Calculated properties

Pt4S3Se3Te2 (Pm), +4.5% uniaxial strain along [100] / rSCAN / N(E) within ~0.4 eV of EF 0.205 states/eV per atom
CuPt-ordered In2AsSb (#160) / CHGNet 0.3.0 (machine-learned potential) / V/N 33 Å3/atom
orthorhombic Fe3Co5B4 (#38), +3% axial strain in the [010] direction / PBE / unit-cell edge length a 7.064 angstrom / unit cell dimension b 4.339 angstrom / unit-cell edge length c 6.983 angstrom / crystallographic density Dx 7.843 g cm⁻³ / mean NN distance 2.104 angstrom / shortest Fe–neighbor distance in the first coordination shell 2.133 angstrom
PbCdTe2 (R-3m) / LDA / V/N 29 Å3/atom
monoclinic MgCdZn2Te4 (#6) / MACE-MPA-0+D3(BJ) (machine-learned potential) / minimum optical phonon frequency ω_min at the Γ point (imaginary modes negative) 26.85 cm⁻¹
rhombohedral CuZnSn2O6 (#146), P = 8 GPa / PBEsol / net magnetic moment μ 0.1 μB per atom
Y8CoIn3 (P63mc) / PBE / unit-cell edge length a 10.39 angstrom / unit-cell edge length c 7.054 angstrom [experimental value: a = 10.368, c = 7.007 Å (X-ray powder diffraction)]
rhombohedral Mg2SSe (#166) / PBEsol+D3(BJ) / V/N 18 Å3/atom
Pb8Se7Te (C2/m) / mBJ / calculated energy gap 0.9 eV
IrAl (Pm-3m), on the lattice of CoAl / SevenNet-l3i5 (machine-learned potential) / bulk modulus B0 510 GPa
monoclinic Sn3GeO4 (#12) / rev-vdW-DF2 / effective mass of electrons 0.41 m₀
InOCl, 2D slab, strained +1.2% along both in-plane axes / PBE / E_vac − E_CBM 5.3 eV